9R-barium ruthenate; revPBE; spin magnetic moment μ_S on the ruthenium atom: 0.75 μB
monoclinic KEuGeS4 [P2_1]; r2SCAN0 (remark: without LO-TO splitting); highest phonon wavenumber at q = 0 (without LO–TO splitting): 435 cm-1
monoclinic CuMnO2 [C2/m]; rVV10, Reuss's bound, as under hydrostatic pressure; bulk modulus B: 96 GPa; vs measured: bulk modulus = 116 GPa (monoclinic distorted delafossite, powder, synchrotron XRD in diamond anvil cell)
orthorhombic Os2Si3 (osmium sesquisilicide) [Pbcn], structure relaxed at the r²SCAN level; RPA; formation energy per atom: -0.40 eV atom⁻¹; vs measured: formation enthalpy = -49.5 kcal/mol (298 K)
ottemannite tin sesquisulfide; LAK; atomic volume: 26.3 Å^3/atom; vs measured: volume = 23.28 Å³/atom (diffraction)
CaSnSiO5 [C2/c]; rVV10; atomic volume: 12.6 Å^3/atom; vs measured: volume = 12.17 Å³/atom (diffraction)
orthorhombic As2O5 (arsenic pentoxide) [P2_12_12_1]; vdW-DF2; calculated electronic band gap: 1.05 eV
zircon-type ytterbium phosphate; HSE06; calculated min. direct gap: 4.63 eV
monoclinic OsGe2 (osmium digermanide) [C2/m]; OFR2; formation energy per atom: -0.07 eV atom⁻¹
Na2In2SiS6 [Cc]; vdW-DF-cx; formation energy per atom: -0.87 eV atom⁻¹
monoclinic Tl2Hg3S4 [C2/c], at the r2SCAN+rVV10 geometry; r2SCANh; calculated min. direct gap: 2.51 eV
copper metaborate CuB2O4, structure relaxed at the r²SCAN level; PBEsol (remark: on the structure from r²SCAN); ε_inf: 5.12